Computed values

formula; symmetry; system; method; remark; result; experiment
CeRhAs; Pnma; -; DFT (r2SCAN); -; spin moment of Ce 0.37 μB; -
BaGa4Se7; No. 7; -; DFT (PBE); -; computed least direct gap 1.49 eV; band gap 2.73 eV
Cs2AgVS4; Fddd; on the r2SCAN+rVV10 structure; r2SCANh; -; computed least direct gap 2.46 eV; -
K2Mo2O7; No. 2; -; DFT-LDA; -; formation energy -2.34 eV/atom; -
orthorhombic perovskite BaZrS3; -; on the r2SCAN+rVV10 structure; r2SCAN0; -; computed band gap 2.69 eV; band gap 1.88 eV (powder, diffuse reflectance)
α′-NaV2O5; -; -; DFT-LDA; -; spin moment of V 0.00 μB; -
jamesonite Pb4FeSb6S14; -; on the r2SCAN structure; PBEsol+U; on the structure from r²SCAN; electronic permittivity 11.9; -
celestine (SrSO4); No. 62; -; DFT (PBE); -; formation energy -2.20 eV/atom; formation enthalpy -345.3 kcal/mol, or -2.496 eV/atom (celestite, 298 K)
ZrSiO4; I41/amd; on the r2SCAN structure; r2SCANh; -; computed least direct gap 6.43 eV; -
alpha-LiFePO4; -; on the r2SCAN+U structure; hybrid DFT (HSE06); on the structure from r²SCAN+U, of the electrons alone, at long wavelengths; "refractive index 1.71; birefringence 0.00981"; refractive index 1.695 (triphylite, at 589 nm, middle principal value), size of the birefringence 0.008 (triphylite)
alpha-Fe2SiO4; -; -; B3LYP; -; "lattice constant a 10.623 Å; lattice constant b 6.119 Å; lattice constant c 4.862 Å"; a = 10.47, b = 6.086, c = 4.818 Å (296 K, diffraction, on the paper's own axes)
rock salt SrSe; No. 225; -; r2SCANh; -; formation energy -2.42 eV/atom; formation enthalpy -385.8 kJ/mol (298 K)